DFT results

Compound & Symmetry & System & Functional & Remark & Result & expt. \\
\hline
Li2SiS3 & Cmc21, #36 & at 4 GPa & r2SCAN+D3(BJ) & - & static relative permittivity 6 & - \\
Sc2Li & P21/m, #11 & - & DFT-PBEsol & - & calculated band gap E_g 0.0 eV & - \\
Ta3Ni & Pm-3n, #223 & - & DFT (LDA) & - & density of states within about 0.2 eV of the Fermi energy 0.974 states/eV per atom & - \\
BaYAgSe3 & Cmcm, #63 & same cell size and shape as BaYAgTe3 & DFT-HSE06 & - & calculated band gap E_g 2.4 eV & - \\
Ge2BiSbSe5 & Cm, #8 & uniaxial [100] strain of -1% & SevenNet-0 (machine-learned potential) & - & mean atomic volume 28 Å³ per atom & - \\
LuH2S2Cl & P21/m & - & DFT-HSE06 & - & calculated band gap E_g 3.4 eV & - \\
NiB4 & R-3m, #166 & -2% (0001) biaxial strain & MACE-MPA-0 (machine-learned potential) & without LO-TO splitting & maximum zone-center phonon frequency (no LO-TO splitting) 741 cm-1 & - \\
HfFe4Pd & F-43m, #216 & +4.5% shear, axes [110] and [001] & r2SCAN+rVV10 & - & density of states within about 0.2 eV of the Fermi energy 0.712 states/eV per atom; spin polarisation near the Fermi level -65.41 %; maximum local spin moment 2.661 Bohr magnetons; ΔE vs. the undeformed cell 8.194 meV atom⁻¹; σ_shear 4.376 GPa & - \\
GaAlAsSb & R3m & - & DFT-r2SCAN & - & mean atomic volume 26 Å³ per atom & - \\
YLuO2H2 & P-4m2, #115 & - & DFT (LDA) & - & heat of formation -2.6 eV/atom & - \\
HfSeTe & P3m1 & - & r2SCAN+D3(BJ) & - & frequency of the lowest Γ-point optical mode (negative values denote imaginary frequencies) 16.80 cm-1 & - \\
GeO2 & Pna21, #33 & ε = +1% along [100], all other strain components zero & DFT-HSE06 & - & calculated lowest direct band-gap energy E_dir 5.771 eV; ΔE vs. the undeformed cell 0.249 meV atom⁻¹; uniaxial tensile stress (negative in compression) 0.533 GPa & unstrained GeO2 (rutile, P42/mnm): band gap = 4.68 eV (10 K, optical absorption) \\